{"compound": "Cs3Rb2Br2I3", "space_group": "I4/mmm", "system": "+0.8% [001] uniaxial strain", "method": "PBE", "electron effective mass [m_e]": 0.35}
{"compound": "NiCu3As2", "space_group": "P-4m2", "method": "MACE-MPA-0 (machine-learned potential)", "shear modulus (Hill average) [GPa]": 18.71, "Young's modulus (Hill average) [GPa]": 53.08, "elastic constant C11 [GPa]": 148.3, "elastic constant C12 [GPa]": 79.01, "elastic constant C13 [GPa]": 88.00, "elastic constant C33 [GPa]": 179.2}
{"compound": "TlAlSb2", "space_group": "P-4m2", "method": "revPBE", "remark": "doubtful: it includes the strain energy of another functional's geometry", "formation energy [eV/atom]": 0.0}
{"compound": "Rh5B4", "space_group": "P63/mmc", "system": "biaxially strained by -1.2% in the (10-10) plane", "method": "PBEsol", "volume [Å³/atom]": 11, "observed": "unstrained Rh5B4 (P63/mmc): volume = 10.72 Å³/atom (diffraction)"}
{"compound": "TiSiO4", "space_group": "F-43m", "system": "external pressure of 4 GPa", "method": "PBEsol", "static dielectric constant": 5, "observed": "Ti0.5Si0.5O2 (alloy): static permittivity = 23 (sol-gel film calcined at 600 C, 0.5 kHz to 13 MHz, approximate)"}
{"compound": "Ca2CdCrO5", "space_group": "Cc", "method": "PBE+U", "lattice constant a [Å]": 16.33, "lattice constant b [Å]": 5.764, "lattice constant c [Å]": 6.029, "β of the conventional cell [°]": 110.5}
{"compound": "CaOsO2Se", "space_group": "P4/mmm", "method": "PBE", "formation energy [eV/atom]": -1.1}
{"compound": "YSc2N3", "space_group": "P-3m1", "system": "under biaxial strain of +1% in the (0001) plane, other dimensions fixed", "method": "PBEsol", "mean distance to the nearest neighbour [Å]": 2.303, "shortest distance from Y to its first shell of neighbours [Å]": 2.379, "longest distance from Y to its first shell of neighbours [Å]": 2.380}
{"compound": "Sb2Se2Te", "system": "2D sheet", "method": "revPBE", "remark": "doubtful", "electron affinity [eV]": 4.0}
{"compound": "Ruddlesden–Popper Ca3Mn2O7", "space_group": "Cmc21", "system": "+3% [001] uniaxial strain", "method": "PBEsol", "largest spin moment on one atom [μB]": 2.643, "energy relative to the unstrained cell [meV/atom]": 4.660, "uniaxial stress, positive in tension [GPa]": 4.750}
{"compound": "YSc5In2N8", "space_group": "R3m", "method": "PBE", "hole mass (harmonic mean over directions) [m_e]": 0.442}
{"compound": "NbPtS4", "space_group": "P2/m", "method": "LDA", "remark": "doubtful: it includes the strain energy of another functional's geometry", "formation energy [eV/atom]": -0.8}
{"compound": "B4C2Sn", "space_group": "R3m", "method": "vdW-DF-cx", "volume [Å³/atom]": 9}
{"compound": "HgSbS2", "space_group": "P3m1", "system": "lattice fixed to that of HgSbSe2", "method": "PBE", "remark": "doubtful", "density of states within about 0.2 eV of the Fermi level [states/eV per atom]": 0.748, "mean Fermi velocity [10⁵ m/s]": 1.930}
{"compound": "Li3Ag2F5", "space_group": "Immm", "system": "biaxially strained by -1.6% in the (001) plane", "method": "PBEsol+D3(BJ)", "hole mass (harmonic mean over directions) [m_e]": 2.117}
{"compound": "MoTe2", "system": "2D sheet", "method": "PBEsol", "electron affinity [eV]": 3.7}
{"compound": "GaP", "system": "lattice fixed to that of AlP", "method": "PBE", "hole mass (harmonic mean over directions) [m_e]": 0.199, "observed": "unstrained GaP (F-43m): hole mass = 0.6 m_e (weighted average)"}
{"compound": "Na2OsCl3Br3", "space_group": "Fmm2", "method": "r2SCAN", "remark": "doubtful: it includes the strain energy of another functional's geometry", "formation energy [eV/atom]": -1.1}
{"compound": "Li2PbPAs", "space_group": "P4mm", "method": "PET-OMAD-S (machine-learned potential)", "lowest optical phonon at the zone centre (negative if imaginary) [cm⁻¹]": 52.13}
{"compound": "Fe5Co4Ni", "space_group": "Cmmm", "method": "PBEsol", "volume [Å³/atom]": 11}
{"compound": "Zr2TiGeO8", "space_group": "Cm", "system": "biaxially strained by +1% in the (100) plane", "method": "r2SCAN", "calculated smallest direct gap [eV]": 3.978}
{"compound": "ordered InP0.8As0.2", "space_group": "I-4m2", "system": "biaxially strained by -1.5% in the (001) plane", "method": "PBE", "remark": "doubtful: the gap is so narrow that the bands may be inverted", "electron effective mass [m_e]": 0.02}
{"compound": "Si8C7Ge", "space_group": "Pm", "method": "r2SCAN", "density of states within about 0.4 eV of the Fermi level [states/eV per atom]": 0.070}
{"compound": "SiSe2", "space_group": "Ibam", "system": "biaxially strained by +0.75% in the (100) plane", "method": "PBE+D3(BJ)", "calculated smallest direct gap [eV]": 1.799}
{"compound": "PbGe", "space_group": "F-43m", "method": "rSCAN", "density of states within about 0.2 eV of the Fermi level [states/eV per atom]": 0.142}
{"compound": "Cd5HgSe5Te", "space_group": "P3m1", "method": "PET-OMat-S (machine-learned potential)", "formation energy [eV/atom]": -0.5}
{"compound": "LiCu3", "space_group": "I4/mmm", "method": "r2SCAN", "volume [Å³/atom]": 12}
{"compound": "W2MoReS8", "space_group": "Pmm2", "method": "rev-vdW-DF2", "density of states within about 0.4 eV of the Fermi level [states/eV per atom]": 0.245}
{"compound": "cubic diamond (C)", "method": "vdW-DF-cx", "volume [Å³/atom]": 6, "observed": "volume = 5.67 Å³/atom (323 K, diffraction)"}
{"compound": "ordered Hf0.75Zr0.25O2", "space_group": "I-42m", "system": "+1% [001] uniaxial strain", "method": "PBEsol", "volume [Å³/atom]": 11}
{"compound": "Zr3Mo2AlN6", "space_group": "P3m1", "system": "-3% [0001] uniaxial strain", "method": "PET-OMAD-S (machine-learned potential)", "energy relative to the unstrained cell [meV/atom]": 14.01, "uniaxial stress, positive in tension [GPa]": -13.53}
{"compound": "CaZn2CdO4", "space_group": "Pm", "method": "PBEsol", "density [g/cm³]": 5.292, "mean distance to the nearest neighbour [Å]": 2.035, "lattice constant a [Å]": 4.910, "lattice constant b [Å]": 3.521, "lattice constant c [Å]": 6.302, "β of the conventional cell [°]": 90.03}